Computed values

formula	space group	case	method	remark	result	experiment
FeGe4O4	Ibam	-	rev-vdW-DF2	-	density of states within about 0.4 eV of the Fermi energy 0.268 states/eV per atom	-
Cr1 Mo2 N4 Ru1	P-3m1	P-3m1 atomic arrangement with 18% mixed pairs	WC	-	density of states within about 0.4 eV of the Fermi energy 0.683 states/eV per atom	-
Ba1 Fe1 La1 Mg2	P4/mmm	chemically ordered, P4/mmm	LAK	-	density of states within about 0.4 eV of the Fermi energy 0.790 states/eV per atom	-
Al6 Ni1 Ti1	C2/m	C2/m atomic arrangement with 50% mixed pairs	HSE12s	-	density of states within about 0.4 eV of the Fermi energy 0.303 states/eV per atom	-
Mo1 V11	Immm	-	SOGGA11	-	density of states within about 0.4 eV of the Fermi energy 1.672 states/eV per atom	-
Al1 Cu10 In1	P-62m	under biaxial strain of +2% in the (0001) plane	rMS-RPBEl	-	density of states within about 0.4 eV of the Fermi energy 0.289 states/eV per atom	-
B2 C1 Zr1	R-3m	-	DFT (LDA)	-	density of states within about 0.4 eV of the Fermi energy 0.293 states/eV per atom; Hill-averaged shear modulus G$_H$ 126.0 GPa; polycrystalline Young's modulus (Hill) 319.0 GPa; elastic stiffness coefficient c$_{11}$ 544.1 GPa; elastic stiffness coefficient c$_{12}$ 148.8 GPa; elastic stiffness coefficient c$_{13}$ 78.78 GPa	-
Co2 Fe3 Mn6 Ni1	Cm	-	DFT-PBEsol	-	density of states within about 0.4 eV of the Fermi energy 1.321 states/eV per atom	-
Au3 Ca2 O6 Ru1	C2/m	-	optPBE-vdW	-	density of states within about 0.4 eV of the Fermi energy 0.419 states/eV per atom; spin polarization near the Fermi level 13.64 %; maximum atom-resolved spin moment 1.569 Bohr magnetons	-
Bi2SbS4	Imma	-1% uniaxial strain along [100]	DFT (LDA)	-	density of states within about 0.4 eV of the Fermi energy 0.329 states/eV per atom	-
Pd3 V1	Pm-3m	↑↑↓↓ spin order	DFT-r2SCAN	-	density of states within about 0.4 eV of the Fermi energy 0.907 states/eV per atom; maximum atom-resolved spin moment 1.693 Bohr magnetons; ΔE vs. the state converged from a ferromagnetic initial guess 19.97 meV per V atom	-
Al4 Co1 Nb4 Pt3	Pm	uniaxial [010] strain of -2.4%, laterally clamped	DFT-r2SCAN	-	density of states within about 0.4 eV of the Fermi energy 0.526 states/eV per atom; total energy per atom referenced to zero strain 7.185 meV/atom; uniaxial stress σ (positive in tension) -6.125 GPa	-
Co1 Se5 Ta1	Cmcm	uniaxial strain ε = +0.75% along [100]	DFT-HSE06	-	density of states within about 0.4 eV of the Fermi energy 0.336 states/eV per atom	-
Mn1 Rh7	Fm-3m	-	DFT-PBEsol	-	density of states within about 0.4 eV of the Fermi energy 1.221 states/eV per atom; maximum atom-resolved spin moment 3.106 Bohr magnetons	-
Cd3 Zn8	C2/m	-	DFT-r2SCAN	doubtful: it relaxed to a cell whose proportions differ from the given one's by over 8%	density of states within about 0.4 eV of the Fermi energy 0.255 states/eV per atom	-
Co2 In1 Sr2	Immm	FM spin arrangement	DFT-HSE06	-	density of states within about 0.4 eV of the Fermi energy 0.398 states/eV per atom; spin polarization near the Fermi level -4.93 %; maximum atom-resolved spin moment 2.143 Bohr magnetons	-
As2 U1	Pnma	-	AM05	-	density of states within about 0.4 eV of the Fermi energy 1.951 states/eV per atom; spin polarization near the Fermi level 74.29 %; maximum atom-resolved spin moment 1.818 Bohr magnetons	As2 U1 (P4/nmm): ordered moment 1.61 μB (for U)
P1 Ta2	Pnma	-	rev-vdW-DF2	-	density of states within about 0.4 eV of the Fermi energy 0.560 states/eV per atom	-
Au1 Pb3 Pd12	P4/mmm	-	vdW-DF-cx	-	density of states within about 0.4 eV of the Fermi energy 0.740 states/eV per atom	-
Pt1 Si1 Ta1	Pnma	under biaxial strain of +0.75% in the (001) plane	r2SCAN+D3(BJ)-ATM+SOC	-	density of states within about 0.4 eV of the Fermi energy 0.476 states/eV per atom; total energy per atom referenced to zero strain 1.889 meV/atom; mean biaxial stress (tension positive) 2.697 GPa	-
MnRhCoAl	P42/mmc	-	DFT-HSE06	-	density of states within about 0.4 eV of the Fermi energy 0.402 states/eV per atom; spin polarization near the Fermi level -42.85 %; maximum atom-resolved spin moment 3.935 Bohr magnetons	-
Nb2W2CN2	P1	-	DFT (LDA)	-	density of states within about 0.4 eV of the Fermi energy 0.348 states/eV per atom	-
Ag2 Al1 Cu9 Ni3	Cm	-	DFT-PBEsol	-	density of states within about 0.4 eV of the Fermi energy 0.525 states/eV per atom; spin polarization near the Fermi level -1.90 %; maximum atom-resolved spin moment 0.038 Bohr magnetons	-
Cu4Ag3In3Sn2	R3m	-	DFT-PBEsol	-	density of states within about 0.4 eV of the Fermi energy 0.341 states/eV per atom	-